First-principles data

VFeF6 [R-3], +1% biaxial strain in the (0001) plane by PBEsol (remark: without LO-TO splitting) -> highest-frequency Γ mode without LO–TO splitting 565 cm^-1
stannite Cu2HgSnS4, uniaxial strain ∥ [110]: +1% by PET-OMat-S (machine-learned potential) (remark: without LO-TO splitting) -> highest-frequency Γ mode without LO–TO splitting 319 cm^-1
tetragonal Sc2RuCu2 intermetallic [I4/mmm] by PET-OMat-S (machine-learned potential) (remark: without LO-TO splitting) -> highest-frequency Γ mode without LO–TO splitting 297 cm^-1
Cd2Ge2P3Sb [C2] by PBEsol (remark: without LO-TO splitting) -> highest-frequency Γ mode without LO–TO splitting 361 cm^-1
tetragonal CaAuZn2Pb intermetallic [I4mm] by r2SCAN (remark: without LO-TO splitting) -> highest-frequency Γ mode without LO–TO splitting 156 cm^-1
hexagonal NiSn intermetallic [P6_3/mmc], uniaxial strain ∥ [0001]: -1.5% by PBEsol (remark: without LO-TO splitting) -> highest-frequency Γ mode without LO–TO splitting 277 cm^-1
cubic hafnium rhodium phosphide HfRhP [F-43m] by PBEsol (remark: without LO-TO splitting) -> highest-frequency Γ mode without LO–TO splitting 256 cm^-1
hexagonal Zr3Ag3Cu2 intermetallic [P-62m] by PBEsol (remark: without LO-TO splitting) -> highest-frequency Γ mode without LO–TO splitting 210 cm^-1
tetragonal AgBiOTe [P4/nmm], strained +2.25% in shear between [001] and [110] by SevenNet-l3i5 (machine-learned potential) (remark: doubtful: the differences between the cells may be largely numerical noise or rounding; without LO-TO splitting) -> highest-frequency Γ mode without LO–TO splitting 355 cm^-1
zincblende Si0.5Ge0.5, (111) biaxial strain, ε = +3.6% by r2SCAN (remark: without LO-TO splitting) -> highest-frequency Γ mode without LO–TO splitting 406 cm^-1 [experimental value: Si0.5Ge0.5 (diamond-type random alloy, Fd-3m): highest zone-centre phonon 490 cm⁻¹ (film, 300 K, Raman scattering)]
hexagonal potassium zinc phosphide KZnP [P6_3/mmc], with the lattice vectors of RbZnP by PBEsol (remark: without LO-TO splitting) -> highest-frequency Γ mode without LO–TO splitting 316 cm^-1
monoclinic ordered ZrS0.5SeTe0.5 [Cm], under uniaxial strain of -1.5% in the [010] direction, other dimensions fixed by rVV10 (remark: without LO-TO splitting) -> highest-frequency Γ mode without LO–TO splitting 289 cm^-1
rhombohedral MgIn2GeO6 [R3] by PBEsol (remark: without LO-TO splitting) -> highest-frequency Γ mode without LO–TO splitting 640 cm^-1
trigonal In2AlNAs2 [P3m1] by HSE06 (remark: without LO-TO splitting) -> highest-frequency Γ mode without LO–TO splitting 697 cm^-1
K4H2ClBr [P2/m], at 8 GPa by PBEsol (remark: without LO-TO splitting) -> highest-frequency Γ mode without LO–TO splitting 889 cm^-1
orthorhombic ordered In0.5Ga0.5BSb2 [Amm2] by HSE06 (remark: without LO-TO splitting) -> highest-frequency Γ mode without LO–TO splitting 530 cm^-1